Ni2CuAl6 [Immm]; hybrid DFT (HSE06); calculated electronic band gap: 0.00 eV
cubic TiOsFeAl [F-43m, No. 216]; WC; calculated electronic band gap: 0.00 eV
tetragonal CuPS3 [P42/mnm, No. 136], external pressure of 3 GPa; N12-SX; calculated electronic band gap: 2.29 eV [expt.: CuPS3 (P42/mnm) at ambient pressure: band gap 2.2 eV (298 K, UV-vis diffuse reflectance)]
orthorhombic ordered MgSe0.125Te0.875 [Fmm2, No. 42], -0.75% (100) biaxial strain; TASK; calculated electronic band gap: 4.23 eV
Zr6WSb2 [P-62m]; OFR2; calculated electronic band gap: 0.00 eV
tetragonal AgNi2AlTe4 [I-42m, No. 121]; r2SCAN+rVV10; calculated electronic band gap: 0.00 eV
1T-NbS2, ε = -1.5% along [0001], all other strain components zero; HSE06+D3(BJ); calculated electronic band gap: 0.00 eV [expt.: unstrained NbS2 (P63/mmc): band gap 0 eV (a metal, no gap)]
6R-TaS2 [R3m, No. 160], ε_[1-100] = -2.4%, uniaxial; rev-vdW-DF2; calculated electronic band gap: 0.00 eV